potassium tantalum niobium oxide K₂TaNbO₆ (Cm), +1% strain applied along the [001] axis | DD-r2SCANH | theoretical min. direct gap 4.596 eV
C28H20F4N6 (P21/m) | LDA (remark: doubtful: the gap is so narrow that the bands may be crossed or inverted) | theoretical min. direct gap 0.049 eV; vs experimental value: optical gap = 0.81 eV (optical charge-transfer band)
gold sulfide AuS (P2₁/c) | HSE06+D3(BJ) | theoretical min. direct gap 1.126 eV
AuIF6 (R-3) | PBEsol | theoretical min. direct gap 1.562 eV